Rb3KSe2 (P-4m2) by WC => hole effective mass mh* harmonically averaged over directions 2.381 m_e
La2Cu2GeSn (P-6m2) by hybrid DFT (HSE06) => ΔEf -0.73 eV/atom
Cu2Sc2S3Te (C2) by hybrid DFT (HSE06) => hole effective mass mh* harmonically averaged over directions 0.393 m_e
LiSb3O4Cl2 (Amm2) by PBE0 => average volume per atom 16.5 Å3/atom
GeSe2 (C222) by PBEsol+D3(BJ) => average volume per atom 23.7 Å3/atom
PbO2 (P42/mnm), using the SnO2 cell parameters by B3PW91 => computed direct gap Eg,dir 1.897 eV
Rh4CuAl5 (P4/mmm) by rev-vdW-DF2 => electronic density of states near the Fermi level (within about 0.2 eV) 0.240 states/eV per atom
InAl3AsSb3 (Cm), P = 2 GPa by DFT (PBEsol) => computed Eg 0.42 eV
HfIrCu (Cmcm), under biaxial strain of -0.8% in the (010) plane by vdW-DF3-opt1 => average volume per atom 15.7 Å3/atom
Zr3Zn (Pm-3m) by DFT (r2SCAN) (remark: without LO-TO splitting) => ω_max(Γ) 185 cm⁻¹
HgNi (Pm-3m), -0.75% biaxial strain in the (001) plane by PET-MAD-S 1.6 (machine-learned potential) => average volume per atom 15.1 Å3/atom [observed: unstrained HgNi (P4/mmm): volume 13.98 Å³/atom (diffraction)]
TaW2Mo5 (I4/mmm) by EAM (force field) => shear modulus (VRH average) 121.9 GPa, Hill-averaged Young's modulus 319.0 GPa, elastic stiffness constant C11 442.9 GPa, elastic stiffness constant C12 194.1 GPa, elastic stiffness constant C13 193.2 GPa, elastic stiffness constant C33 447.1 GPa
Y3RhAl3Sn2 (P-62m) by HSE12s => minimum optical phonon frequency ω_min at the Γ point (imaginary modes negative) 112.4 cm⁻¹
CuAl3 (P-3m1) by hybrid DFT (HSE06) => computed Eg 0.00 eV
CaCd2Zn2S5 (R3m) by DFT (r2SCAN) => hole effective mass mh* harmonically averaged over directions 0.585 m_e
TiCu (Pmma) by hybrid DFT (HSE06) (remark: doubtful: it relaxed to a cell whose proportions differ from the given one's by over 8%) => computed Eg 0.00 eV